Computed values

formula; space group; case; functional; remark; result; lab value
TiS₃; P2₁/m; Sr(Ti) center, substituted fraction x = 1/8; HSE06+D3(BJ); -; "calculated largest gap near EF 0.858 eV; calculated occupied-unoccupied gap 0.858 eV"; undoped TiS3 (P21/m): band gap 1.07 eV (optical absorption)
chalcopyrite CuAlSe₂; -; -; r2SCAN meta-GGA; -; formation enthalpy -0.8 eV per atom; -
In₄AlGa₇P₆As₆; P1; -; PBE0; -; calculated electronic band gap 1.9 eV; -
La2Rh4Ga3Al; P-4m2; -; HSE06 hybrid DFT; -; density of electronic states g(E) within roughly 0.4 eV on either side of the Fermi level 0.426 states/eV per atom; -
Cs₂NaCrF₆; Fm3̄m; (110) surface plane, 12.2 Å thick; r²SCAN+rVV10; -; net magnetic moment μ 0.3 μB/atom; -
ZrPdSb; Pnma; (001) surface plane, 15.8 Å thick; HISS; doubtful: it includes the strain energy of another functional's geometry; γ_surf 1.7 J/m2; -
GaAlAs2; Imm2; (100) surface, 9.3 Å film; GGA-PBEsol; doubtful; density of electronic states g(E) within roughly 0.2 eV on either side of the Fermi level 0.172 states/eV per atom; -
Co2Al5; P63/mmc; Ni substituting for Co (6-fold site), 1 in 8; DFT-LDA; doubtful: it includes the strain energy of another functional's geometry; substitutional energy 0.1 eV; -
WRh₈; -; (110)-oriented film, approximately 11 Å thick, {100} in cubic notation, with cobalt replacing the outermost rhodium; GGA-PBEsol; -; "density of electronic states g(E) within roughly 0.2 eV on either side of the Fermi level 1.435 states/eV per atom; spin polarisation in the vicinity of the Fermi level -37.92 %; maximum local spin moment 1.654 Bohr magnetons"; -
La₂₆As₁₃Te₁₁Br₂; P1; small pair separation; r2SCAN meta-GGA; -; shortest Br···Br pair distance d_min 4.271 Å; -
NbCo; Pnma; -; r2SCAN meta-GGA; -; atomic volume 14 Å^3/atom; -
Mo₂CoNi₂Si₄; Imm2; -; vdW-DF2; -; density of electronic states g(E) within roughly 0.4 eV on either side of the Fermi level 0.618 states/eV per atom; -